Calculated properties

GFN1-xTB (tight binding) run on monoclinic SnSi₃CGe₃ [Pm] finished: maximum zone-centre phonon frequency ω_max of the modelled cell = 609.9 1/cm
BEEF-vdW run on Pd5Ge [C2/m] finished: formation energy per atom = -0.3 eV/atom
r²SCAN run on monoclinic CsLiSnS₂ [C2/m] finished: mass density = 3.701 g/cc, ⟨d_NN⟩ = 2.687 Å, cell length a = 15.14 Å, cell length b = 4.012 Å, c = 10.35 Å, angle between the a and c axes of the conventional cell = 113.0 degrees
r2SCAN+D3(BJ) run on bcc SF₆, pressurized to 4 GPa (remark: doubtful: two programs disagree under rVV10) finished: atomic volume = 12 Å3/atom; vs lab value: SF6 (C2/m) at ambient pressure: volume = 12.64 Å³/atom (diffraction)
GGA-PBEsol run on orthorhombic WP₂, +1% (001) biaxial strain finished: atomic volume = 15 Å3/atom; vs lab value: unstrained WP2 (Cmc21): volume = 14.64 Å³/atom (diffraction)
r2SCAN+D3(BJ) run on orthorhombic Mg₂OS [Pmmn], -0.8% (001) biaxial strain finished: calculated energy gap = 3.9 eV
r²SCAN run on orthorhombic ZnV₂O₆ [Amm2], pressurized to 8 GPa finished: cell length a = 5.049 Å, cell length b = 5.347 Å, c = 8.925 Å, mass density = 3.628 g/cc, ⟨d_NN⟩ = 1.728 Å, minimum first-shell distance around V = 1.573 Å; vs lab value: ZnV2O6 (C2) at ambient pressure: density = 4.38 g/cm³ (single crystal, X-ray density)
GGA-PBEsol run on trigonal NaCu₃O₂ [P3̄m1] finished: m_e* = 0.69 m_e